DFT results

| Formula | Space group | Case | Method | Calculated band gap [eV] | expt. |
|---|---|---|---|---|---|
| orthorhombic Pt2CoSi6 | No. 71 | lattice fixed to that of CoNi2Si6 | DFT-PBE | 0.0 | - |
| cubic Pb3Sr | No. 221 | +3% (111) biaxial strain, out-of-plane dimension fixed | SCAN | 0.0 | unstrained Pb3Sr (Pm-3m): band gap = 0 eV (a metal, no gap) |